## W3Ge2Si4 [Fmm2], +1.6% equibiaxial strain in (010)
DFT-PBEsol results
volume: 14 Å³/atom

## nickel (Ni) [Im-3m]
DFT-PBE results
density of states within about 0.2 eV of the Fermi level: 1.637 states/eV per atom
mean Fermi velocity: 2.692 10⁵ m/s
spin polarisation near the Fermi level: -65.51 %
largest spin moment on one atom: 0.547 μB
energy relative to the fcc structure: 93.78 meV/atom
observed: Ni (Fm-3m): ordered moment 0.62 μB (for Ni, neutron scattering)

## ordered Sb2Se0.5Te2.5 [P1]
r2SCAN+D3(BJ) results
lattice constant a: 4.237 Å
lattice constant b: 7.338 Å
lattice constant c: 10.51 Å
density: 6.290 g/cm³
mean distance to the nearest neighbour: 2.953 Å
shortest distance from Sb to its first shell of neighbours: 2.759 Å

## copper aluminum dioxide (CuAlO2) [R3m], at 4.5 GPa
PET-OMat-S (machine-learned potential) results
volume: 10 Å³/atom
observed: CuAlO2 (R-3m) at ambient pressure: volume 10.04 Å³/atom (diffraction)

## stannous telluride (SnTe), free-standing 2D crystal
DFT-PBEsol results
lowest optical phonon at the zone centre (negative if imaginary): 32.05 cm⁻¹

## HfZr2Nb2N5 (hafnium zirconium niobium nitride) [Immm], +1% equibiaxial strain in (001)
DFT-PBEsol results
longest distance from Nb to its first shell of neighbours: 2.262 Å
strain normal to the (001) plane: -0.836 %

## BaSnN2C2S2Cl2 [Pm], +1.6% biaxial strain in the (001) plane
LAK results
calculated band gap: 3.1 eV

## SrPbHf2O6 (strontium lead hafnium oxide) [Amm2], uniaxially strained by -2.4% along [010]
GW (G0W0 from PBE) results
calculated smallest direct gap: 4.548 eV

## vacancy-ordered double perovskite caesium hexachloromolybdate(IV) [Fm-3m]
DFT-PBE results
elastic constant C44: 4.80 GPa
Poisson's ratio (Hill average): 0.317
longitudinal speed of sound in a polycrystal: 2.031 km/s
transverse speed of sound in a polycrystal: 1.051 km/s
elastic Debye temperature: 109.0 K

## Cd5Zn2O7 (cadmium zinc oxide) [C2/m]
WC results
remark: doubtful: it includes the strain energy of another functional's geometry
formation energy: -1.3 eV/atom

## LiFe2ZnAs2 (lithium iron zinc arsenide) [Pmma], ε_biax = +2% in the (001) plane, all other strains zero
DFT-PBEsol results
remark: doubtful
energy relative to the unstrained cell: 7.453 meV/atom

## TbCoNiP3 (terbium cobalt nickel phosphide) [I4/mmm]
DFT-PBE results
formation energy: -0.8 eV/atom

## WMoCuAl5 [P4/mmm], +1.6% biaxial strain in the (001) plane, other dimensions held
DFT-PBEsol results
remark: doubtful
density of states within about 0.2 eV of the Fermi level: 0.138 states/eV per atom

## AlZr2NbO8 (aluminum zirconium niobium oxide) [I-4], uniaxially strained by -2% along [001]
DFT-r2SCAN results
calculated band gap: 3.3 eV

## ordered Ga0.2Al0.8Sb [Imm2], uniaxially strained by -1% along [010]
PET-MAD-S 1.6 (machine-learned potential) results
volume: 29 Å³/atom

## AgPb2 intermetallic [P6/mmm]
PET-OMAD-S (machine-learned potential) results
formation energy: 0.3 eV/atom